CuMoO4-III, chlorine dopant on an oxygen site (next to 1 Cu and 2 Mo), dopant: Cl, 12.5% by HSE06 (remark: not the ground state; doubtful) → calculated largest gap near EF 0.972 eV
YRhF6 [R-3], neutral Rh-on-Y antisite, 32-atom cell by vdW-DF → calculated largest gap near EF 0.661 eV, calculated energy of the lowest unoccupied state relative to the highest occupied state 0.661 eV
trigonal LaCrP2O8 [P-3, #147], neutral missing oxygen atom (3-fold site), 36-atom simulation cell by HSE06 → calculated largest gap near EF 4.338 eV, calculated energy of the lowest unoccupied state relative to the highest occupied state 4.338 eV, net spin magnetization integrated over the cell 9 μB, maximum site-projected spin moment 2.922 μB
SrMg2H6 [P-31m] by HSE06 → calculated largest gap near EF 3.987 eV, calculated energy of the lowest unoccupied state relative to the highest occupied state 3.987 eV
orthorhombic Ga3AsSb2 [Pmm2, #25] by r²SCAN+rVV10 → calculated largest gap near EF 0.258 eV, calculated energy of the lowest unoccupied state relative to the highest occupied state 0.258 eV
tetragonal RbNiC2N2Br [I4/mmm, #139], neutral missing rubidium atom, 28-atom simulation cell by r²SCANh → calculated largest gap near EF 1.989 eV, net spin magnetization integrated over the cell 3 μB, maximum site-projected spin moment 1.603 μB
keatite (SiO2), sulfur dopant on an oxygen site (site 1 of 3), 1 out of 24 by r²SCAN0 → calculated largest gap near EF 7.097 eV, calculated energy of the lowest unoccupied state relative to the highest occupied state 7.097 eV [experiment: undoped SiO2 (amorphous, fused silica): band gap = 8.7 eV]
orthorhombic LiH2SeI [Pmma, #51], neutral missing iodine atom, 40-atom simulation cell by CAM-B3LYP (remark: doubtful) → calculated largest gap near EF 4.138 eV
orthorhombic Y3O4Br [Cmcm, #63] by LDA → calculated largest gap near EF 4.193 eV, calculated energy of the lowest unoccupied state relative to the highest occupied state 4.193 eV
monoclinic CsAuSe2S [C2/c, #15], neutral missing sulfur atom, 30-atom simulation cell by r²SCAN → calculated largest gap near EF 1.373 eV, calculated energy of the lowest unoccupied state relative to the highest occupied state 1.373 eV
monoclinic PdGeS3 [C2/m, #12], silicon dopant on a germanium site, 1 out of 6 by r²SCAN+rVV10 → calculated largest gap near EF 1.341 eV, calculated energy of the lowest unoccupied state relative to the highest occupied state 1.341 eV
Hg2ZnSTe2 [I-4m2], Se substituting for S, 1 in 5 by HSE06 → calculated largest gap near EF 0.523 eV, calculated energy of the lowest unoccupied state relative to the highest occupied state 0.523 eV
tetragonal CaBiO2I [I4mm, #107], indium dopant on a calcium site, 1 out of 5 by GW (G0W0 from r²SCAN) → calculated largest gap near EF 1.679 eV, calculated energy of the lowest unoccupied state relative to the highest occupied state 1.170 eV
titanium sulfide (TiS3), neutral antisite titanium on the sulfur sublattice (3-fold site) in a sheet, 32-atom simulation cell by HSE12s → calculated largest gap near EF 0.556 eV, calculated energy of the lowest unoccupied state relative to the highest occupied state 0.556 eV
tetragonal cadmium mercury sulfide (CdHg2S3) [I-4m2, #119], neutral sulfur self-interstitial, 30-atom simulation cell by r²SCANh → calculated largest gap near EF 0.827 eV, calculated energy of the lowest unoccupied state relative to the highest occupied state 0.827 eV
Sr2B2S5 [P1], Ag substituting for Sr (8-fold site), 1 in 8 by DD-r²SCANH → calculated largest gap near EF 2.658 eV, calculated energy of the lowest unoccupied state relative to the highest occupied state 1.820 eV, net spin magnetization integrated over the cell 1 μB, maximum site-projected spin moment 0.222 μB
Mg3Zn4O7 [Imm2], neutral Zn vacancy (site 2 of 2), 28-atom cell by LDA → calculated largest gap near EF 1.582 eV, calculated energy of the lowest unoccupied state relative to the highest occupied state 0.000 eV
2H-YCuO2 [P63/mmc], In substituting for Cu, 1 in 8 by HISS → calculated largest gap near EF 2.134 eV, calculated energy of the lowest unoccupied state relative to the highest occupied state 2.134 eV [experiment: undoped YCuO2 (phase not stated): optical gap = 3.5 eV]
Hg3Te2Cl2 [I213] by rev-vdW-DF2 → calculated largest gap near EF 1.969 eV, calculated energy of the lowest unoccupied state relative to the highest occupied state 1.969 eV [experiment: band gap = 3.0 eV]
trigonal Pb2SnSTe2 [P-3m1, #164] by HSE06 → calculated largest gap near EF 0.613 eV, calculated energy of the lowest unoccupied state relative to the highest occupied state 0.613 eV
BaAlBO3F2 [P-62c], As substituting for O, 1 in 18 by PBEsol+D3 → calculated largest gap near EF 2.770 eV, calculated energy of the lowest unoccupied state relative to the highest occupied state 0.836 eV [experiment: undoped BaAlBO3F2 (P-62c): optical gap = 7.52 eV (UV absorption edge)]
monoclinic ordered Cd0.8Zn0.2S0.8Se0.2 [Cm, #8] by TPSSh → calculated largest gap near EF 1.955 eV, calculated energy of the lowest unoccupied state relative to the highest occupied state 1.955 eV
triclinic thallium tin chloride (TlSnCl3) [P-1, #2], neutral tin self-interstitial, 30-atom simulation cell by HSE06 → calculated largest gap near EF 1.703 eV, calculated energy of the lowest unoccupied state relative to the highest occupied state 1.703 eV
elpasolite Cs2NaSbCl6, neutral interstitial lithium atom, 30-atom simulation cell by HSE06 → calculated largest gap near EF 1.949 eV, calculated energy of the lowest unoccupied state relative to the highest occupied state 1.949 eV, net spin magnetization integrated over the cell 1 μB, maximum site-projected spin moment 0.358 μB